DFT results

According to r2SCAN, LiO6Pb2Pd in P21/c has a ρλ product along the least favorable axis of 45.0 ×10⁻¹⁶ Ω m².
According to r2SCAN+rVV10, AsAuK2S4 in P21/m has an average QTAIM charge of K of 0.84 e, an average QTAIM charge of Au of 0.08 e, an average QTAIM charge of As of 1.18 e and an average QTAIM charge of S of -0.74 e.
In experiments on Bi2CdCl12Cs4 (R-3m), the optical gap is 3.33 eV (powder, diffuse reflectance). According to HSE06, Bi2CdCl12Cs4 in R-3m has a theoretical electronic band gap of 3.86 eV.
At the r2SCAN level, Co2Ir9Ru in P4/mmm shows a PDOS(EF) of cobalt 3d orbitals per eV per atom of Co of 0.99, a PDOS(EF) of ruthenium 4d orbitals per eV per atom of Ru of 0.88 and a PDOS(EF) of iridium 5d orbitals per eV per atom of Ir of 0.76.
According to r2SCAN, Ni4IrSn in C2/m has a nickel 3d occupation number per atom of 8.9, a band center ε_3d − EF of occupied Ni states of -1.90 eV, an iridium 5d occupation number per atom of 8.1, a band center ε_5d − EF of occupied Ir states of -3.35 eV, a tin 5s occupation number per atom of 1.4 and a band center ε_5s − EF of occupied Sn states of -9.17 eV.
According to r2SCAN, EuHPZn in P63mc has a density of states at the Fermi energy of 0.20 per eV per atom.
According to HSE06, LiRb2S4V in Fddd has a theoretical minimum direct energy gap of 2.58 eV and a theoretical band gap with SOC of 2.58 eV.
At the r2SCAN level, Ca2In2LaZn2 in R-3m shows a second-order elastic constant C11 of 98.8 GPa, a second-order elastic constant C12 of 25.2 GPa, a second-order elastic constant C13 of 21.1 GPa, a second-order elastic constant C33 of 36.3 GPa, a second-order elastic constant C44 of 34.5 GPa and a second-order elastic constant C14 of 2.8 GPa.